## In4C3N (space group Pm-3m)
DFT (PBEsol) results
DOS within ~0.2 eV of E_F: 0.537 states/eV per atom
arithmetic mean of the Voigt and Reuss shear moduli: 67.22 GPa
Young's modulus (Voigt–Reuss–Hill average): 175.3 GPa
elastic stiffness c11: 249.6 GPa
elastic stiffness c12: 98.60 GPa
elastic stiffness c44: 62.22 GPa

## N5Sc3Y2 (space group No. 166), -3% (0001) biaxial strain
PET-OMat-S (machine-learned potential) results
ΔE vs. the undeformed cell: 31.13 meV/atom
⟨σ_∥⟩ (tension positive): -13.58 GPa

## Mg2CdZnO4 (space group P4/mmm), +1.5% biaxial strain in the (001) plane
DFT (PBEsol) results
lattice constant a: 4.466 Å
cell length c: 4.345 Å
density: 5.563 g/cm^3
mean nearest-neighbor separation: 2.173 Å
shortest Mg–X distance (X in the first shell): 2.173 Å
maximum distance from Mg to its first-shell neighbors: 2.233 Å

## HfO5W (space group No. 107), at 6 gigapascals
DFT (PBEsol) results
remark: doubtful
directionally averaged hole effective mass (harmonic mean): 1.500 mₑ

## Na2HgI4 (space group I-4), -2% biaxial strain in the (001) plane
DFT (r2SCAN) results
volume per atom: 43.5 A^3/atom

## SnSiO4 (space group Cmmm)
DFT (r2SCAN) results
electron effective mass: 0.30 mₑ

## Hf5Nb (space group Pmm2), on the lattice of Ti5Nb
DFT (PBEsol) results
DOS within ~0.2 eV of E_F: 0.912 states/eV per atom

## TeMoO6 (space group P6/mmm)
DFT (PBEsol) results
enthalpy of formation: -1.42 eV atom⁻¹

## BiCdCrSe6Sr (space group No. 216)
DFT (PBE) results
volume per atom: 28.4 A^3/atom

## HfO6Sr2Ti (space group No. 225)
DFT (PBEsol) results
directionally averaged hole effective mass (harmonic mean): 1.164 mₑ

## Ge3Si (space group R3m), -2.25% biaxial strain in the (0001) plane, other dimensions held
GLLB-SC results
calculated energy band gap: 0.47 eV

## NbS3SeW (space group No. 156)
TPSS results
calculated energy band gap: 0.00 eV

## Ge2SiSn (space group No. 115)
hybrid DFT (HSE06) results
remark: doubtful: the step to a band edge, which was taken from another method's bands, may not hold here
calculated E_g (direct): 0.717 eV

## beta-O7V2Zn2, at 12 gigapascals
DFT (PBE) results
lattice constant a: 6.342 Å
cell length b: 8.250 Å
cell length c: 4.920 Å
density: 4.550 g/cm^3
mean nearest-neighbor separation: 1.760 Å
shortest O–X distance (X in the first shell): 1.701 Å

## GeSi3 (space group P3m1), +1.2% biaxial strain in the (0001) plane
DFT (PBEsol) results
min. optical phonon freq. at Γ (imag. as negative): 80.27 cm-1

## ZrTiN (space group Pmn21)
PET-OMAD-S (machine-learned potential) results
volume per atom: 13.9 A^3/atom

## AlF4Tl (space group No. 123), -1.5% uniaxial strain parallel to [001]
DFT (LDA) results
volume per atom: 13.2 A^3/atom
measured: unstrained AlF4Tl (P4/mmm): volume = 14.36 Å³/atom (diffraction)

## WZ AlAs
revPBE results
volume per atom: 24.2 A^3/atom
measured: AlAs (F-43m): volume = 22.67 Å³/atom (diffraction)

## Ge2STe (space group No. 8), -3% uniaxial strain parallel to [010]
HSE06@PBE results
calculated E_g (direct): 0.712 eV

## BrKLaN (space group No. 160), +0.8% (11-20) biaxial strain
hybrid DFT (HSE06) results
calculated E_g (direct): 3.650 eV

## delta-TiH2 (space group Fm-3m), -0.75% biaxial strain in the (110) plane
DFT (PBE) results
DOS within ~0.2 eV of E_F: 0.554 states/eV per atom
Fermi velocity averaged over the Fermi surface: 1.930 10⁵ m/s
ΔE vs. the undeformed cell: -0.371 meV/atom
⟨σ_∥⟩ (tension positive): 0.310 GPa

## GeMn5NiSn (space group No. 38), -1% uniaxial strain parallel to [001]
DFT (PBE) results
maximum distance from Ni to its first-shell neighbors: 2.782 Å
mean lateral strain ε_lat: 0.282 %

## Co2SnV (space group No. 225)
DFT (PBE) results
DOS within ~0.2 eV of E_F: 0.933 states/eV per atom
Fermi velocity averaged over the Fermi surface: 1.643 10⁵ m/s
spin polarization near the Fermi level: 86.47 %
maximum site-projected spin moment: 1.049 μB

## O8RuTiW2 (space group No. 6)
DFT (r2SCAN) results
remark: doubtful: it includes the strain energy of another functional's geometry
enthalpy of formation: -2.15 eV atom⁻¹

## stishovite (O2Si), +1.5% uniaxial strain parallel to [110]
GW (G0W0 from PBE) results
calculated energy band gap: 7.77 eV
measured: unstrained O2Si (P42/mnm): optical gap = 8.75 eV (single crystal, 290 K, optical absorption threshold)

## As4Cu6K3Na3 (space group No. 8), -1.5% (001) biaxial strain
DFT (PBEsol) results
volume per atom: 21.3 A^3/atom

## Cr3N6Nb2W (space group No. 65), keeping the Ti3Nb2WN6 lattice
DFT (PBEsol) results
total magnetic moment per atom: 0.57 μB per atom

## HgZnTe2 (space group R3m)
PET-OMAD-S (machine-learned potential) results
min. optical phonon freq. at Γ (imag. as negative): 24.51 cm-1

## CuPt-ordered AsIn2P, -1.5% (0001) biaxial strain
DFT (PBE) results
ΔE vs. the undeformed cell: 5.249 meV/atom
⟨σ_∥⟩ (tension positive): -1.858 GPa

## CCaO3 (space group No. 62)
SevenNet-l3i5 (machine-learned potential) results
enthalpy of formation: -2.28 eV atom⁻¹
measured: formation enthalpy = -2.502 eV/atom (orthorhombic)

## PbZn5 (space group No. 155)
DFT (PBEsol) results
DOS within ~0.2 eV of E_F: 0.267 states/eV per atom

## fluorite-type Al2Cu, at 10 gigapascals
PET-OMat-S (machine-learned potential) results
remark: without LO-TO splitting
highest optical phonon frequency at Γ: 323 cm-1